{"formula": "CsCo2Se2", "sg": "I4/mmm, tetragonal", "xc": "DFT-r2SCAN", "near-Fermi-level density of states (DOS, window half-width ≈ 0.4 eV) [states/eV per atom]": 0.517, "degree of spin polarisation around EF [%]": -57.67, "max. atomic spin moment ms [μ_B]": 2.237, "lab value": "ordered moment = 0.52 μB (single crystal, for Co, SQUID-VSM magnetisation)"}
{"formula": "Sc4Pt2CuCd", "sg": "C2/m, monoclinic", "xc": "DFT-PBEsol", "near-Fermi-level density of states (DOS, window half-width ≈ 0.4 eV) [states/eV per atom]": 0.674}
{"formula": "MnFeAl2", "sg": "I-4m2, tetragonal", "case": "Zn at the Al position (site 2 of 2), 1 of 18 replaced", "xc": "DFT-r2SCAN", "near-Fermi-level density of states (DOS, window half-width ≈ 0.4 eV) [states/eV per atom]": 0.486, "degree of spin polarisation around EF [%]": -55.64, "cell spin magnetic moment [μ_B]": 49.05, "max. atomic spin moment ms [μ_B]": 3.258}
{"formula": "Ta3ReSe8", "sg": "Imm2", "case": "As substituting for Se (site 3 of 4), 12.5% As", "xc": "rev-vdW-DF2", "near-Fermi-level density of states (DOS, window half-width ≈ 0.4 eV) [states/eV per atom]": 0.411}